Computed values

## La4CuO7 in C2/m, +1.6% strain applied along the [100] axis
PBEsol results
volume per atom: 14.8 A^3/atom

## C8H7BrO2Ru in P-1, 6 GPa
r²SCAN+D3(BJ) results
lowest optical phonon frequency at Γ (imaginary shown as negative): 62.64 cm^-1

## Ho2CN2O2 in P-3m1
r2SCAN results
volume per atom: 13.8 A^3/atom

## IrCo5 in P-62m
optB88-vdW+SOC results
mean density of states in a window of roughly ±0.2 eV centred on E_F: 1.310 states/eV per atom
highest spin magnetic moment among all atomic sites: 1.575 μB
maximum absolute local orbital moment: 0.092 μB

## NbMoCo10 in R-3
SevenNet-l3i5 (machine-learned potential) results
B_0: 201 GPa

## coesite (SiO2) in C2/c, ε_biax = -0.8% in the (010) plane
Vashishta (force field) results
volume per atom: 11.7 A^3/atom
observed: unstrained SiO2 (C2/c): volume = 11.39 Å³/atom (diffraction)

## gamma-Cu9In4
PET-OMAD-S (machine-learned potential) results
lowest optical phonon frequency at Γ (imaginary shown as negative): 15.96 cm^-1

## LiGaSe2 in I-42d
r2SCAN results
ΔE_f: -1.07 eV atom⁻¹

## Nb5Co in Cmmm
PET-OMat-S (machine-learned potential) results
Hill shear modulus: 39.79 GPa
VRH-averaged elastic modulus E: 111.1 GPa
ν_H: 0.396
polycrystalline longitudinal sound velocity: 5.217 km/s
aggregate shear-wave velocity V_S: 2.163 km/s
elastic-constant Debye temperature T_D: 283.2 K

## VPd3 in P6_3/mmc, ε_biax = -0.75% in the (0001) plane
PBEsol results
lattice parameter a: 5.384 Å
c: 4.442 Å
density: 11.03 g/cc
mean nearest-neighbour distance: 2.664 Å
minimum first-shell coordination distance d_min of Pd: 2.655 Å
maximum first-shell Pd–neighbour separation r_max: 2.729 Å

## Sc2HfIn in P4/mmm
HSE06 results
volume per atom: 23.0 A^3/atom

## ordered CdBe2Se1.5Te1.5 in P3m1, ε_biax = +2.4% in the (0001) plane
HSE06 results
computed energy band gap: 1.46 eV

## Fe3Ir in P4/mmm, ε_biax = +1.2% in the (001) plane
PBEsol+SOC results
magnetic moment: 2.18 μ_B/atom

## PbInAsSe in R3m
r2SCAN results
ΔE_f: -0.33 eV atom⁻¹

## Pb4Ge3Sn in Cmm2, +1% biaxial strain in the (100) plane
r2SCAN results
maximum first-shell Sn–neighbour separation r_max: 2.916 Å
relative change in the (100) interplanar spacing: -1.007 %

## ordered AlP0.5As0.5 in Pmn2_1
PBEsol results
electron band mass: 0.32 m0

## SrPb3Po4 in Pm-3m
vdW-DF-C09 results
elastic modulus C44: 11.00 GPa
ν_H: 0.263
polycrystalline longitudinal sound velocity: 2.836 km/s
aggregate shear-wave velocity V_S: 1.609 km/s
elastic-constant Debye temperature T_D: 160.1 K

## Sc4SbTe3 in Cmmm
MACE-MPA-0 (machine-learned potential) results
volume per atom: 25.8 A^3/atom

## HoBi2O4I in P4/mmm
mBEEF results
highest spin magnetic moment among all atomic sites: 3.830 μB

## CsSbH in C2/m
r2SCAN results
volume per atom: 35.5 A^3/atom

## Zr2Sn3S6Se4 in P3m1
PET-OMat-S+D3(BJ) (machine-learned potential) results
elastic modulus C44: 11.41 GPa
ν_H: 0.253

## BaCu2Ga in R-3m
optB86b-vdW results
ΔE_f: -0.24 eV atom⁻¹

## TiZrTaSe6 in P3m1, ε_biax = -3% in the (0001) plane
HSE06 results
computed energy band gap: 0.00 eV

## Li2NbF6 in P-31m
HSE06 results
computed energy band gap: 0.00 eV